DFT results

Ti2HfO5 (Cm) by DFT (PBE) (remark: doubtful: it includes the strain energy of another functional's geometry) → formation energy -3.0 eV per atom
A15 Nb3Ga (Pm-3n), +3% uniaxial strain along [001], other dimensions held by DFT (PBE) → density of states within about 0.2 eV of the Fermi level 1.534 states/eV per atom, energy relative to the unstrained cell 10.40 meV/atom, uniaxial stress, positive in tension 6.693 GPa
epsilon-TaN (P-62m), uniaxial [0001] strain of -0.8% by DFT (PBEsol) → density of states within about 0.2 eV of the Fermi level 0.095 states/eV per atom, energy relative to the unstrained cell 1.522 meV/atom, uniaxial stress, positive in tension -5.196 GPa
SiP2O7 (P63/m), ε_biax = +1.5% in the (0001) plane by DFT (PBEsol) → strain normal to the (0001) plane -0.410 %
PbSi3C4 (Amm2) by DFT (PBEsol) → mean electron effective mass 0.30 electron masses
Ge3Hf3N8 (P-6) by HSE06@PBE → computed smallest direct gap 2.902 eV
NaBa2Ta3O10 (P4/mmm) by r2SCAN meta-GGA → computed smallest direct gap 2.926 eV
rock-salt InSe (Fm-3m) by r²SCAN+D3(BJ) → density of states within about 0.2 eV of the Fermi level 0.472 states/eV per atom, mean Fermi velocity 8.658 10⁵ m/s
TaMoS2Se2, sheet by DFT (PBEsol) → mean distance to the nearest neighbour 2.462 Å, height between the outermost atoms 3.342 Å, lattice constant a 3.298 Å, lattice constant b 5.704 Å, mean distance from the Ta site to its 6 nearest neighbours 2.520 Å
LaFeO3 (R-3c), started as R3c by MACE-MPA-0 (machine-learned potential) → volume 13 Å³ per atom [observed: LaFeO3 (Pnma): volume = 12.14 Å³/atom (275 K, diffraction)]
MoAs (P63/mmc) by r2SCAN meta-GGA → density of states within about 0.4 eV of the Fermi level 0.472 states/eV per atom
Li2Fe3B2 (Pbam) by DFT (PBE) → volume 9 Å³ per atom
AgTiAl2 (P-6m2) by EAM (force field) (remark: doubtful: it relaxed to a cell whose proportions differ from the given one's by over 8%; without LO-TO splitting) → highest zone-center phonon frequency 268 cm⁻¹
Fe4Co4CN (P4/mmm) by MACE-MPA-0 (machine-learned potential) (remark: without LO-TO splitting) → highest zone-center phonon frequency 593 cm⁻¹
La2RuAlO6 (P4/mmm), at p = 3 GPa by DFT (PBEsol) → lattice constant a 3.835 Å, lattice constant c 7.670 Å, density 7.386 g/cm³, mean distance to the nearest neighbour 2.051 Å, shortest distance from Al to its first shell of neighbours 1.843 Å, longest distance from Al to its first shell of neighbours 1.918 Å
CrTiCN (R3m) by r2SCAN meta-GGA → density of states within about 0.2 eV of the Fermi level 0.360 states/eV per atom, mean Fermi velocity 3.880 10⁵ m/s, spin polarisation near the Fermi level 46.20 %, largest spin moment on one atom 2.544 μB
SnCdTe2 (R-3m) by RPBE → computed band gap 0.0 eV
Sc (R-3m) by DFT-LDA → volume 22 Å³ per atom [observed: Sc (P63/mmc): volume = 24.97 Å³/atom (diffraction)]
MnRh2Ge (Fm-3m), with the lattice vectors of MnCo2Ge by SevenNet-0 (machine-learned potential) → lowest optical phonon at the zone centre (negative if imaginary) 216.5 cm⁻¹
ScInAlN3 (P3m1) by DFT (PBEsol) (remark: without LO-TO splitting) → highest zone-center phonon frequency 662 cm⁻¹
GeBiSb3Te7 (P3m1), uniaxial [1-100] strain of -0.8% by rev-vdW-DF2 → computed smallest direct gap 0.170 eV
ScIn2AlO6 (Cm), uniaxial [100] strain of +0.5% by MACE-MPA-0 (machine-learned potential) → energy relative to the unstrained cell 0.118 meV/atom, uniaxial stress, positive in tension 0.574 GPa
Ga3N2P (P63mc), at 6 GPa by RPBE → density of states within about 0.4 eV of the Fermi level 0.059 states/eV per atom
WMo3Se8 (Imm2), +1.6% biaxial strain in the (010) plane by PBE+D3(BJ) → longest distance from W to its first shell of neighbours 2.544 Å, strain normal to the (010) plane -0.623 %